Simulation summary

r²SCAN+rVV10 run on pristine Ru(0001), Al atom (bonded to 3 C, and to 3 Ru of the surface) of intact adsorbed AlMe3, 0.99 nm⁻² coverage (remark: at best metastable, as a reacted form is lower) finished: smallest bonded Al–C distance = 2.01 Å, maximum bond distance r_max(Al–C) = 2.11 Å, smallest r(Al–Ru) to a substrate atom = 2.47 Å, max. Al-Ru bond length (adsorbate-substrate) = 2.51 Å, height relative to the topmost heavy atom of the surface before adsorption = 1.9 Å
one-shot HSE06 on r²SCAN+rVV10 orbitals and geometries run on free-standing (001) slab of polar orthorhombic (Pca21) Hf0.5Zr0.5O2 with 6 cation layers, c-axis polarization, alternating hafnium and zirconium planes, uptake of 1 OH⁻ per 26 Å² on the positive face and as many H⁺ on the negative face (remark: not checked against measurements; sensitive to the arrangement of H; the k-mesh can miss a band edge) finished: depth of the bulk conduction band minimum below the vacuum level of the positive polar face = 1.77 eV, electron affinity from the bulk CBM at the negative polar surface = 1.63 eV
LDA run on 8-formula-unit anatase TiO2 cell containing 1 substitutional Sc_Ti and 1 interstitial Li_i, lowest arrangement found, stress-free, space group Cmm2, the ideal anatase cell's axes a ≤ b (remark: the same calculation in r2SCAN+rVV10 missed its lab check; functionals give different space groups; the cell is polar, so this may be a frozen ferroelectric's response) finished: frequency of the soft mode polarized along a = 44 cm-1, b-axis soft-mode frequency = 63 cm-1, soft-mode frequency along the c axis = 326 cm-1, a-axis soft-mode contribution normalized to the a-axis ionic dielectric constant = 0.56, soft-mode fraction of the ionic dielectric tensor component ε_ion,bb = 0.29, soft-mode fraction of the ionic dielectric constant along c = 0.35
r²SCAN run on amorphous mixed oxide of indium, gallium and zinc in the atomic proportions 1:4:1, O atom (bonded to 2 In and 2 Ga; 3.47 Å from the defect) at interstitial H (charge -1; as a hydroxyl; nearest metals Ga at 2.4 Å, Ga at 2.5 Å, In at 2.6 Å, Ga at 2.7 Å and In at 2.9 Å) (remark: not checked against measurements; a learned potential made the glass; metals trap two of the electrons, and in HSE06 such forms are almost never as stable as charge +1; includes a lasting rearrangement of the glass; without the cell's charged background, about 0.2 eV higher per unit of positive charge; with the core hole its sign may differ) finished: initial-state oxygen 1s core-electron binding energy minus its mean value in the film without defects = -0.06 eV, initial-state chemical shift of the O 1s XPS binding energy from the same atom's defect-free value = -0.25 eV
PBEsol (partly with r²SCAN force constants) + T-matrix and Boltzmann transport run on α-gallium(III) oxide, P-on-Ga substitution, neutral defects, 1 × 10²⁰ cm⁻³, directionally averaged (remark: the same calculation in r2SCAN missed its lab check) finished: lattice thermal conductivity at 300 K with a boundary scattering length of 20 nm = 5.19 W/mK, lattice thermal conductivity at 300 K with a boundary scattering length of 100 nm = 7.75 W/mK, lattice thermal conductivity at 300 K with a boundary scattering length of 1000 nm = 11.2 W/mK
r²SCAN run on BLaPt2 [P6222] finished: unit-cell parameter a = 5.554 Å, c = 7.975 Å; vs measured: a = 5.522, c = 7.898 Å (diffraction)
r²SCAN+rVV10//rev-vdW-DF2 run on CH2NCH surface species on a CoSi2(111) slab with silicon termination (remark: the same calculation in rev-vdW-DF2 missed its lab check) finished: formation energy (gas-phase references: CH4, NH3, H2) = 3.09 eV
optB88-vdW//r²SCAN+rVV10 run on bare W(110) surface, reaction Hf(NMe2)4 → C8H23HfN4* + H* (by C-H scission; Hf(NMe2)4 = tetrakis(dimethylamido)hafnium) at a full inhibitor layer of trimethylamine (bound by NMe3 → C3H8N* + ½ H2; 3.4 per nm²), in-plane cell area 1.48 nm² (remark: not checked against measurements; the inhibitors move aside, over an unknown barrier) finished: final-state energy with products adsorbed, relative to reactants at infinite separation = 0.14 eV